Computed values

Calculations on Y8Pd2Cu in C2/m with DFT-r2SCAN yield a Pd-site Vzz of -10.4 ×10²¹ V/m², a Pd quadrupolar asymmetry parameter ηQ of 0.50, a magnitude of CQ(Pd) of 166 MHz, a maximum palladium nuclear quadrupole resonance (NQR) frequency of 47.7 MHz, a Cu-site Vzz of 1.26 ×10²¹ V/m² and a Cu quadrupolar asymmetry parameter ηQ of 0.83. Calculations on V2CoPt8 in C2/m with DFT-r2SCAN yield a resistivity–mean free path product along the worst axis of 19.0 ×10⁻¹⁶ Ω m² and a current spin polarization of 0.0 %. With r²SCAN+rVV10, we obtain for C30H18N10PtS6 in P-1 a Pt 5d electron count per atom (filled states) of 8.4, a Pt 5d-band center vs. VBM (occupied states) of -3.79 eV, a C 2p electron count per atom (filled states) of 2.6, a C 2p-band center vs. VBM (occupied states) of -4.83 eV, a N 2p electron count per atom (filled states) of 3.5 and a N 2p-band center vs. VBM (occupied states) of -3.60 eV. Calculations on FePd5Pt6 in Immm with DFT-r2SCAN yield a μ_Fe of 3.57 μB. With DFT-r2SCAN, we obtain for Ni6ZnGe in P-6m2 a largest magnetic moment from the spin density integrated over an atomic sphere of 0.41 μB. Calculations on C8H9IO2 in Cmc2_1 with r²SCAN+rVV10 yield a B/G ratio of 2.61, a longitudinal wave velocity of 2.87 km/s, a transverse speed of sound of 1.45 km/s, an average sound velocity of 1.62 km/s, a T_Debye of 219 K and a minimum lattice thermal conductivity of 0.66 W m⁻¹ K⁻¹. With DFT-r2SCAN, we obtain for Ca2MgAu2 in C2/m a heat of formation of -0.7 eV/atom. With DFT-r2SCAN, we obtain for CuAg2 in I4/mmm a perceptual lightness L* of 92, a CIE 1976 a* coordinate of 1, a b* value of 17 and a chroma (C*ab) of 17. With DFT-r2SCAN, we obtain for SrLaMg4 in F-43m a density of states at the Fermi level of 0.60 per eV per atom. With DFT-r2SCAN, we obtain for SnOF2 in P2_1 a heat of formation of -2.2 eV/atom. Calculations on Ruddlesden-Popper Sr2TiO4 in I4/mmm with DFT-HSE06 yield a computed band-gap energy of 3.5 eV. Experiment gives Sr2TiO4 (I4/mmm) a band gap of 3.52 eV (powder, 295 K, diffuse reflectance). With r²SCAN+rVV10, we obtain for La4S2Br3 in P-3m1 a perceptual lightness L* of 67, a CIE 1976 a* coordinate of 21, a b* value of 23 and a chroma (C*ab) of 31. With DFT-r2SCAN, we obtain for Ca4Ti4GeSi3O20 in P1 a ΔE(VB1–VB2) of 0.05 eV. Calculations on La3FeBi in R3m with r²SCAN+rVV10 yield a N(EF) including spin-orbit coupling of 0.80 per eV per atom. With r²SCAN+rVV10, we obtain for LiPb2GaCl6 in R3 a heat of formation of -1.4 eV/atom. With r²SCAN+rVV10, we obtain for Rb2KTlBr4 in P2/m an avg. Bader charge (Rb) of 0.83 e, an avg. Bader charge (K) of 0.84 e, an avg. Bader charge (Tl) of 0.67 e and an avg. Bader charge (Br) of -0.79 e.